Calculated properties

SiO2 on the Si3N4 substrate in model 2, Si atom (bonded to 4 N at 1.62 to 2.03 Å; 0.0 Å from the defect's centre; 6.4 Å into the amorphous Si3N4 from the interface) at a Si dangling bond (backed by three N) (charge +1; 6.4 Å into the amorphous Si3N4 from the interface) in a stack / PBEsol ΔSCF on HSE06 geometries (remark: atoms' shifts narrowly missed their lab check; one small model of the interface; the frozen core made Si's shifts 12% too large in test molecules) / change in the same atom's Si 2p binding energy on introducing the defect 1.60 eV / Si 2p ΔBE, initial-state part (with defect minus without, same atom) 1.67 eV / final-state component of the Si 2p CLS vs. the same atom in the defect-free cell -0.07 eV
the reaction CCN* → CN* + C* on Si-terminated IrSi(011) (axes b < a < c) / r2SCAN+rVV10//rev-vdW-DF2 (remark: not checked against measurements) / reaction energy at infinite separation of the adsorbed species 0.68 eV
D022 TaNi3 (I4/mmm) / r2SCAN / lattice parameter a 3.599 Å / lattice constant c 7.415 Å; vs experiment: a = 3.627, c = 7.455 Å (diffraction)
vapor-phase conversion of BCl3 and Si2H6 into BHCl2 and SiH3SiH2Cl by exchange of ligands / CCSD(T)//ωB97X-D3(BJ) (remark: not checked against measurements) / singlet TS enthalpy relative to isolated reactants (T = 298 K) 101.8 kJ mol⁻¹
Sb adatom defect in free-standing monolayer InSe / HSE06 (remark: the defect holds the carrier little better than the perfect sheet does; such values missed their lab check) / (+/2+) charge transition level above the VBM -0.19 eV / (+/2+) charge transition level below the CBM 2.46 eV / ε(+2/+1) vs. vacuum -6.63 eV
unsupported (101) nanosheet comprising 5 cationic layers of t-HfO2 (P42/nmc), indexed with a = 3.6 Å, b = 3.6 Å, c = 5.2 Å, coverage of 3 H2O per 45 Å² on each surface / r2SCAN+rVV10 (remark: not checked against measurements; it may have no barrier to the lower form; only metastable) / mean bond length in cation plane 1 from each surface, averaged over both sides 2.105 Å / mean bond length in cation plane 2 from each surface, averaged over both sides 2.124 Å / mean bond length in cation plane 3 from each surface, averaged over both sides 2.134 Å
a-InGaZnO4 (low density, 5.53 g/cc), O atom (bonded to 2 In, 1 Ga and 1 Zn; 3.94 Å from the defect) at an O vacancy holding two H (charge +2; as one H on metal and a hydroxyl; the missing O was bonded to 2 In and 1 Zn; nearest metals In at 2.1 Å, In at 2.1 Å, Zn at 2.6 Å, Zn at 3.6 Å and Zn at 3.6 Å) / LAK on r2SCAN geometries (remark: such values missed their lab check; a learned potential made the glass; the sign means little, as η is near 1) / ¹⁷O NMR quadrupolar coupling parameter C_Q -2.32 MHz
clean Cu(111), bis(ethylcyclopentadienyl)ruthenium adsorbed on a full inhibitor layer of pivalic acid (bound by tBuCOOH → C5H9O2* + ½ H2; 3.4 per nm²), 10 Pa gas pressure, 1.48 nm² cell / transition-state theory on optB88-vdW//r2SCAN+rVV10 (remark: not checked against measurements; with estimated vibrations) / log10 of the equilibrium site occupancy (fraction of sites) by the intact molecule at 250 °C, neglecting reactions -8.2